Computed values

formula; space group; case; method; remark; result; experiment
Rb2PdC2; P-3m1; -; AM05; -; "lowest optical phonon at the zone centre (negative if imaginary) 35.94 cm⁻¹; mean electronic relative permittivity 5.258; long-wavelength refractive index (mean over directions) 2.293"; -
Ti2NbVSi8; C222, #21; -; r2SCAN; -; "lattice constant a 8.199 Å; lattice constant b 8.500 Å; lattice constant c 4.735 Å; density 4.673 g/cm³; mean distance to the nearest neighbour 2.505 Å"; -
8H-zinc(II) sulfide; -; -1.5% isotropic strain within the (0001) plane; PBEsol; -; strain normal to the (0001) plane 0.986 %; -
vanadium dioxide; Pnma, #62; -; MACE-MPA-0 (machine-learned potential); doubtful: it relaxed to a cell whose proportions differ from the given one's by over 8%; volume 16.6 Å³ per atom; VO2 (P21/c): volume 9.84 Å³/atom (diffraction)
Fe5Pd; P-3m1, #164; -; PBEsol; doubtful: it includes the strain energy of another functional's geometry; formation energy 0.16 eV per atom; -
InAl2P3; P3m1, #156; at the lattice parameters of InAl2As3; GW (G0W0@LDA); -; computed band gap 1.72 eV; -
IrCoSi2; P21; +3.6% biaxial strain in the (001) plane, other dimensions held; MACE-MPA-0+D3(BJ) (machine-learned potential); -; "energy relative to the unstrained cell 55.07 meV/atom; mean in-plane stress, positive in tension 18.13 GPa"; -
Ge3Si2C; P3m1, #156; -1% isotropic strain within the (11-20) plane; PET-OMat-S (machine-learned potential); -; "energy relative to the unstrained cell 2.141 meV/atom; mean in-plane stress, positive in tension -1.881 GPa"; -
KCoAs3O9; Cc, #9; -; PBE+U; -; "lattice constant a 12.13 Å; lattice constant b 7.061 Å; lattice constant c 10.35 Å; β of the conventional cell 90.80 °"; -
GaBAsSb; R3m, #160; -; PBE+D3(BJ); -; "elastic constant C13 33.07 GPa; elastic constant C33 179.4 GPa; elastic constant C44 46.67 GPa; Poisson's ratio (Hill average) 0.213; Vickers hardness (empirical estimate) 8.458 GPa; longitudinal speed of sound in a polycrystal 5.247 km/s"; -
In3P2As; I-4m2, #119; -1.6% isotropic strain within the (100) plane; r2SCAN; -; "hole mass (harmonic mean over directions) 0.140 m_e; energy relative to the unstrained cell 5.466 meV/atom; mean in-plane stress, positive in tension -2.074 GPa"; -
WMo3S6Se2; P3m1, #156; -; PBE+D3(BJ); -; hole mass (harmonic mean over directions) 1.185 m_e; -
zinc indate; Pnma, #62; uniaxial strain ∥ [100]: -1.2%; PBEsol; -; electron effective mass 0.23 electron masses; -
Ge2SbGaS5; P3m1, #156; -; r²SCAN+rVV10; -; computed smallest direct gap 0.640 eV; -
In2Ga2AlN5; C222_1, #20; -; PBE+D3; doubtful: it includes the strain energy of another functional's geometry; energy relative to the Imm2 order -1.000 meV/atom; -
CaCo2O4; Pnma; -; r2SCAN; -; longest distance from Ca to its first shell of neighbours 2.425 Å; -
AuInCr4Se8; F-43m, #216; -; MACE-MPA-0 (machine-learned potential); -; formation energy -0.49 eV per atom; -
YScAl4N6; Cm; +1.5% biaxial strain in the (001) plane; r2SCAN; -; "longest distance from Sc to its first shell of neighbours 2.217 Å; strain normal to the (001) plane -2.287 %"; -
Bi2TiAlO6; I4/m, #87; -; MACE-MPA-0 (machine-learned potential); -; lowest optical phonon at the zone centre (negative if imaginary) -59.46 cm⁻¹; -
PtPdSi; I-4m2, #119; -; PBEsol; -; "density of states within about 0.2 eV of the Fermi level 0.426 states/eV per atom; mean Fermi velocity 6.790 10⁵ m/s"; -
CaMgS2; R-3m, #166; -; PBEsol; without LO-TO splitting; highest zone-center phonon 313 cm⁻¹; -
AlBNP; P3m1; -; PBEsol; -; bulk modulus 171 GPa; -
WMo2; P-3m1; -2.4% uniaxial strain along [0001]; PBEsol; -; "density of states within about 0.2 eV of the Fermi level 0.561 states/eV per atom; mean Fermi velocity 7.510 10⁵ m/s; uniaxial stress, positive in tension -8.045 GPa"; -
CdZn3Se2Te2; Pm, #6; +2.4% biaxial strain parallel to (001), zero out-of-plane strain; PBEsol; -; "energy relative to the unstrained cell 10.18 meV/atom; mean in-plane stress, positive in tension 2.611 GPa"; -
TiWO4; Cmmm, #65; at the lattice parameters of TiVO4; AM05; -; density of states within about 0.2 eV of the Fermi level 0.617 states/eV per atom; -
HfGeO4; Cmmm; -; GW (G0W0@PBE); -; computed smallest direct gap 3.132 eV; -
CuNi4FeS8; F-43m, #216; uniaxial strain ∥ [111]: +1%; PBEsol; -; "density of states within about 0.4 eV of the Fermi level 0.584 states/eV per atom; energy relative to the unstrained cell 0.519 meV/atom; uniaxial stress, positive in tension 1.152 GPa"; -
calcium carbonate; Pnma, #62; +2% biaxial strain parallel to (010), zero out-of-plane strain; PBE; doubtful; hole mass (harmonic mean over directions) 3.013 m_e; -
platinum monosulfide; P4_2/mmc, #131; +3% isotropic strain within the (100) plane; rev-vdW-DF2; -; volume 19.4 Å³ per atom; unstrained PtS (P42/mmc): volume 18.36 Å³/atom (diffraction)
SnGeSi4; P3m1; +0.75% uniaxial strain along [1-100]; PBE; -; lowest optical phonon at the zone centre (negative if imaginary) 59.21 cm⁻¹; -
SrCdP; P-6m2, #187; at the lattice parameters of SrInP; PBE; -; "density of states within about 0.2 eV of the Fermi level 0.723 states/eV per atom; mean Fermi velocity 4.237 10⁵ m/s"; -
Ta2NbVC2; P3m1, #156; -; rev-vdW-DF2; doubtful: it includes the strain energy of another functional's geometry; formation energy -0.54 eV per atom; -